| Formula | Space group | Case | measured | Functional | Remark | Result |
|---|---|---|---|---|---|---|
| hexagonal Ti2AgPtGa2 | P-6m2 | - | - | r2SCAN | - | volumetric mass density 9.497 g/cc; mean NN distance 2.602 Å; length of lattice vector a 4.399 Å; c-axis lattice parameter 5.614 Å; Ag-site bond length averaged over the 11 nearest neighbours 2.797 Å |
| trigonal VTe2 | P-3m1 | shear strain of +1.2% between the [1-100] and [0001] directions | - | HISS | - | computed band-gap energy 0.00 eV |
| orthorhombic MgAl2O4 | Cmcm | +1% uniaxial deformation along [001] | unstrained MgAl2O4 (Fd-3m): volume = 9.42 Å³/atom (diffraction) | r2SCAN | - | mean atomic volume 8.6 Å3/atom |
| monoclinic Li5CuO4 | C2/m | - | - | MACE-MPA-0 (machine-learned potential) | - | bulk modulus B 79 GPa |
| cubic ZrGe | F-43m | - | - | RPA@r²SCAN | - | formation energy per atom 0.28 eV/atom |
| AgGePSe | R3m | - | - | r2SCAN | - | volumetric mass density 5.259 g/cc; mean NN distance 2.335 Å; length of lattice vector a 3.889 Å; c-axis lattice parameter 21.00 Å; Ag-site bond length averaged over the 4 nearest neighbours 2.564 Å |
| trigonal Zr3S2Te4 | P3m1 | - | - | rVV10 | - | bulk modulus B 32 GPa |
| monoclinic Li2Ga2SeTe3 | C2 | - | - | r²SCAN+D3(BJ)+SOC | - | mh* (harmonic average over directions) 0.357 m_0 |
| trigonal BaRu2O6 | P-31m | - | - | r2SCAN | - | mean atomic volume 14.8 Å3/atom |
| tetragonal Y6Co4NiPd | I4/mmm | +1.2% uniaxial deformation along [100] | - | PET-OMat-S (machine-learned potential) | - | mean atomic volume 19.5 Å3/atom |
| monoclinic VOCl2Br | C2/m | cell parameters taken from TaOCl2Br | - | r²SCAN+D3(BJ) | - | computed smallest valence-to-conduction band gap at the same k-point 1.277 eV |
| SrCaZrPbO6 | R3 | - | - | r2SCAN | - | average electron effective mass 0.58 m_0 |
| BaAgSi3 | I4mm | - | - | AM05 | - | density of electronic states g(E) within roughly 0.2 eV on either side of the Fermi level 0.230 states/eV per atom |
| GeSi3 | P-6m2 | -1% biaxial strain in the (0001) plane | - | SCAN | - | computed band-gap energy 0.57 eV |
| BaReF6 | R-3 | - | - | HSE06 | - | mean atomic volume 23.3 Å3/atom |
| tetragonal La2TaVO8 | I-4m2 | - | - | WC | doubtful: it includes the strain energy of another functional's geometry | formation energy per atom -3.13 eV/atom |